Formula & Symmetry & System & expt. & Theory & Mean atomic volume [Å³/atom] \\
\hline
rhombohedral Cd$_{8}$S$_{3}$Se$_{5}$ & R3m & - & - & DFT (r2SCAN) & 27.5 \\
tetragonal CdP$_{2}$ & I4$_{1}$22 & - & CdP2 (Pna21): volume = 23.07 Å³/atom (diffraction) & DFT (PBEsol) & 21.7 \\
ScNaTe2 & R3m & - & - & PET-OMAD-S+D3(BJ) (machine-learned potential) & 29.5 \\
zircon-type ScVO4 & I41/amd & - & volume = 11.79 Å³/atom (296 K, diffraction) & PET-OMAD-S (machine-learned potential) & 11.6 \\
tetragonal Rh$_{3}$TiHf$_{2}$ & P4/mmm & - & - & DFT (r2SCAN) & 16.3 \\
trigonal BaSi2 & P-3m1 & +1.2% uniaxial strain along [0001] & unstrained BaSi2 (P-3m1): volume = 25.20 Å³/atom (diffraction) & OFR2 & 25.1 \\
LaCuO2 & Pmma & - & LaCuO2 (R-3m): volume = 18.10 Å³/atom (diffraction) & DFT (r2SCAN) & 16.2 \\
CuGaGe & F-43m & - & - & DFT (r2SCAN) & 16.3 \\
orthorhombic AlGaB$_{2}$Sb$_{4}$ & Pmm2 & under biaxial strain of +1% in the (001) plane & - & DFT (PBEsol) & 23.3 \\
Nb5Mo & Cmmm & - & - & DFT (LDA) & 16.7 \\
MgCd3S2Se2 & R-3m & - & - & PET-OMAD-S (machine-learned potential) & 20.5 \\
tetragonal PbSbO$_{2}$Br & I4mm & - & - & DFT (r2SCAN) & 19.8 \\
tetragonal PdTi$_{2}$Zr & P4/mmm & - & - & DFT (r2SCAN) & 17.7 \\
tetragonal AlCu & P4/mmm & - & AlCu (C2/m): volume = 14.03 Å³/atom (diffraction) & DFT (PBEsol) & 13.0 \\
MnP-type WP & - & -1% uniaxial deformation along [100] & unstrained WP (Pnma): volume = 14.39 Å³/atom (diffraction) & DFT (r2SCAN) & 14.5 \\
rhombohedral YKTe$_{2}$ & R-3m & - & - & DFT (PBEsol) & 34.3 \\
MgTe & Fm-3m & at 1 GPa & MgTe (P63mc) at ambient pressure: volume = 33.00 Å³/atom (diffraction) & SCAN & 25.7 \\
BaSrCa2I8 & Immm & - & - & PBEsol+D3(BJ) & 44.0 \\
hexagonal ZnNiBa & P-6m2 & - & - & DFT (PBEsol) & 23.6 \\
α-PbO2-type MgF$_{2}$ & - & - & MgF2 (P42/mnm): volume = 10.88 Å³/atom (diffraction) & DFT (PBEsol) & 10.7 \\
rhombohedral RhAlF$_{6}$ & R-3 & - & - & MACE-MPA-0+D3(BJ) (machine-learned potential) & 11.5 \\
orthorhombic WSi$_{3}$C$_{4}$ & Amm2 & under biaxial strain of -1.5% in the (001) plane & - & DFT (PBEsol) & 10.9 \\
hexagonal TiLaSi$_{3}$ & P6$_{3}$/mmc & - & - & DFT (r2SCAN) & 19.3 \\
hexagonal Sc$_{2}$MgB$_{6}$ & P6/mmm & - & - & DFT (LDA) & 9.4 \\